Computed values

Crystal, Space group, Functional, Volume [Å³/atom], measured
chalcopyrite MgSiAs2, -, r²SCAN+rVV10, 23.2, -
Ti5Co2Zn4, Pbam, DFT (r2SCAN), 14.4, -
Hg3Se2S, "Cc, monoclinic", hybrid DFT (HSE06), 28.2, -
α-P4S4, -, r²SCAN+rVV10, 23.2, volume 23.57 Å³/atom (diffraction)
Sc2SeS2, "Immm, orthorhombic", hybrid DFT (HSE06), 22.8, -
Ba2Zn2(PO4)2(TeO3), P21/c, DFT (r2SCAN), 14.9, -
TiBaN2, "P4/nmm, tetragonal", hybrid DFT (HSE06), 15.8, -
Zr5K4O12, "P-3m1, trigonal", r²SCAN+rVV10, 14.5, volume 14.58 Å³/atom (diffraction)